Simulation summary

compound, symmetry, functional, result, experiment
spinel tin(IV) nitride, #227, r2SCAN, lattice constant a 9.042 Å, "a = 9.037 Å (γ, spinel)"
β-lead(II) fluoride, -, B3LYP, lattice constant a 6.003 Å, a = 5.931 Å (fluorite)
rock-salt rubidium bromide, -, HSEsol, lattice constant a 6.843 Å, a = 6.85 Å
C14 HfMn2, #194, HSE06+D3, lattice constant a 5.283 Å; lattice constant c 8.470 Å, "a = 4.995, c = 8.213 Å (MgZn2 type, X-ray powder diffraction)"
BaIn2O4, #14, PBE, lattice constant a 10.554 Å; lattice constant b 5.915 Å; lattice constant c 14.651 Å; cell angle β 110.12 degrees, -
YbTe, Fm-3m, B3LYP, lattice constant a 6.497 Å, a = 6.36 Å
mixed-valence perovskite CsAuBr3, -, r2SCAN, lattice constant a 7.805 Å; lattice constant c 11.487 Å, "a = 7.787 Å (tetragonal distorted perovskite, single crystal, 298 K, single-crystal X-ray diffraction)"
tungsten oxide tetrafluoride, #2, optB88-vdW, lattice constant a 5.040 Å; lattice constant b 8.621 Å; lattice constant c 8.651 Å; cell angle α 112.59 degrees; cell angle β 93.94 degrees; cell angle γ 94.09 degrees, -
Zn2MoO4(SeO3), P21, PBEsol, lattice constant a 5.133 Å; lattice constant b 8.373 Å; lattice constant c 7.219 Å; cell angle β 99.48 degrees, -
Cs2HgCl4, Pnma, rVV10, lattice constant a 9.914 Å; lattice constant b 7.452 Å; lattice constant c 13.144 Å, "a = 9.773, b = 7.528, c = 13.373 Å (diffraction, on the paper's own axes)"
sodium peroxide, #189, BLYP, lattice constant a 6.303 Å; lattice constant c 4.547 Å, "a = 6.22, c = 4.47 Å (diffraction)"
claudetite I (arsenic(III) oxide), -, HSEsol, lattice constant a 4.520 Å; lattice constant b 13.028 Å; lattice constant c 6.725 Å; cell angle β 126.94 degrees, "a = 4.546, b = 13.001 Å (X-ray diffraction, on the paper's own axes)"
α-molybdenum(VI) oxide, #62, r2SCAN, lattice constant a 14.394 Å; lattice constant b 3.678 Å; lattice constant c 3.929 Å, "a = 13.853, b = 3.696, c = 3.961 Å (293 K, diffraction, on the paper's own axes)"
praseodymium scandate, #62, PBE+D3, lattice constant a 5.812 Å; lattice constant b 8.049 Å; lattice constant c 5.611 Å, "a = 5.78, b = 8.024, c = 5.607 Å (orthorhombic perovskite, Pnma setting, powder X-ray diffraction, on the paper's own axes)"
BiCu3S3, #19, PBE, lattice constant a 6.898 Å; lattice constant b 7.720 Å; lattice constant c 10.398 Å, "a = 6.706 Å (300 K, powder XRD, on the paper's own axes)"
half-Heusler yttrium platinum antimonide, -, rev-vdW-DF2, lattice constant a 6.582 Å, a = 6.538 Å (MgAgAs type)